As measured, unstrained GaP (F-43m) has a highest zone-centre phonon of 364.2 cm⁻¹ (far-infrared ellipsometry). We ran PBE+D3(BJ) on zinc-blende GaP (F-43m) (+1.5% shear strain between [110] and [001]) (remark: without LO-TO splitting) and found that its highest zone-center phonon frequency is 362 cm-1.

We ran r²SCAN on tetragonal CuMo (P4/nmm) and found that its density is 9.514 g/cm³, its mean distance to the nearest neighbour is 2.566 Å, its lattice constant a is 3.172 Å, its lattice constant c is 5.534 Å and its mean distance from the Mo site to its 14 nearest neighbours is 2.823 Å.

In experiments on unstrained ZrN (Fm-3m), the volume is 11.99 Å³/atom (diffraction). When hexagonal zirconium nitride (P6_3/mmc) (-3% uniaxial strain along [1-100]) is calculated with PW91, the volume is 12.0 Å³/atom.

When trigonal C4Ge2Si5Sn (P3m1) (+3% biaxial strain in the (10-10) plane) is calculated with TPSS, the density of states within about 0.4 eV of the Fermi level is 0.204 states/eV per atom.

We ran GGA-PBE on tetragonal HfO6Sr2Zr (P4/mbm) and found that its formation energy is -3.36 eV/atom.

We ran SevenNet-l3i5 (machine-learned potential) on tetragonal LaMg7 (P4/mmm) (+1% biaxial strain in the (001) plane) and found that its energy relative to the unstrained cell is 0.224 meV/atom and its mean in-plane stress, positive in tension is 0.138 GPa.

We ran GGA-PBEsol on rhombohedral InN2Sc (R-3m) (+2% biaxial strain in the (11-20) plane) (remark: without LO-TO splitting) and found that its highest zone-center phonon frequency is 560 cm-1.

We ran GGA-PBEsol on CuMgSe2 (R3m) (-2% uniaxial strain along [0001]) and found that its density of states within about 0.2 eV of the Fermi level is 0.607 states/eV per atom, its mean Fermi velocity is 3.552 10⁵ m/s, its energy relative to the unstrained cell is 1.641 meV/atom and its uniaxial stress, positive in tension is -1.027 GPa.

We ran PBE+U on Cu2ScAlO4 (C2/m) (on the lattice of Cu2InAlO4) and found that its calculated band gap is 1.95 eV.

We ran LDA on monoclinic HfNi2Si4Zr (Pm) and found that its lattice constant a is 5.122 Å, its lattice constant b is 3.816 Å, its lattice constant c is 5.595 Å, its density is 7.584 g/cm³, its mean distance to the nearest neighbour is 2.424 Å and its β of the conventional cell is 90.05 °.

We ran r²SCAN on monoclinic Ag5In4Sn (Cm) (+2% biaxial strain in the (010) plane) and found that its lattice constant a is 19.82 Å, its lattice constant b is 3.037 Å, its lattice constant c is 7.341 Å, its density is 8.402 g/cm³, its mean distance to the nearest neighbour is 2.932 Å and its shortest distance from In to its first shell of neighbours is 2.913 Å.

We ran GGA-PBE on a sheet of MoSe2 and found that its mean distance to the nearest neighbour is 2.543 Å, its height between the outermost atoms is 3.342 Å, its lattice constant a is 3.320 Å and its mean distance from the Mo site to its 6 nearest neighbours is 2.543 Å.